First-principles data

| compound | symmetry | system | method | remark | result | experiment |
|---|---|---|---|---|---|---|
| Nd4InSbS9 | P43212 | - | PBE0 | - | volume per atom 24.2 Å^3/atom | volume 23.53 Å³/atom (293 K, diffraction) |
| Cs₂MgSn₃Se₈ | P2₁2₁2₁ | using the r2SCAN-rVV10 relaxed structure | B3LYP | it relaxed far from the starting structure | calculated minimum direct band gap 2.45 eV | band gap 1.92 eV (orthorhombic) |
| Fe₂BP₃O₁₂ | P6₃/m | - | RPBE | - | m_spin(Fe) 3.80 μB | - |
| Ag2PdO2 | Immm | - | rev-vdW-DF2 | - | unit-cell parameter a 3.013 Å; b-axis lattice constant 4.554 Å; unit-cell parameter c 10.002 Å | a = 3.008, b = 4.555, c = 9.898 Å (diffraction, on the paper's own axes) |